Calculated properties

1. Al₃CuPr [I4mm]: DFT-r2SCAN mean atomic volume 19.1 A^3/atom
2. CdIn₄S₄Se₄Zn [F4̄3m]: r2SCAN+rVV10 mean atomic volume 23.8 A^3/atom
3. Ac₃BC₂N [Cmcm]: DFT-r2SCAN mean atomic volume 19.9 A^3/atom
4. InZr2S3 [P-6m2]: DFT-r2SCAN mean atomic volume 20.7 A^3/atom
5. As₇Ga₈Sb [F4̄3m]: DFT-r2SCAN mean atomic volume 23.4 A^3/atom
6. Ag₃Cd₂In₁₃Ni₆ [P3̄m1]: DFT-r2SCAN mean atomic volume 19.6 A^3/atom
7. Mg₂Te₃Zn [Cmc2₁]: DFT-HSE06 mean atomic volume 32.2 A^3/atom
8. Ac₂Be₂O₅ [C2/c]: DFT-r2SCAN mean atomic volume 12.3 A^3/atom
9. alpha-quartz germanium dioxide [P3₁21]: DFT-HSE06 mean atomic volume 14.1 A^3/atom [observed: volume = 13.53 Å³/atom (diffraction)]
10. Cl₂Fe₃MnSe₂Si [P3m1]: DFT-r2SCAN mean atomic volume 20.3 A^3/atom
11. Al38VN39 [P31m]: r2SCANh mean atomic volume 10.4 A^3/atom
12. Be₇NbPd [R3̄m]: r2SCAN+rVV10 mean atomic volume 9.6 A^3/atom
13. La₂Sb₂Se₃Sn [P4/nmm]: DFT-PBEsol mean atomic volume 27.0 A^3/atom
14. MnO₄Sn [Cmmm]: r2SCAN+U mean atomic volume 10.7 A^3/atom
15. BCl₂₀Cs₃Zr₇ [R3̄c]: r2SCAN+rVV10 mean atomic volume 25.9 A^3/atom [observed: volume = 26.29 Å³/atom (diffraction)]
16. Be₁₁NiSe₁₂ [Fdd2]: r2SCANh mean atomic volume 15.9 A^3/atom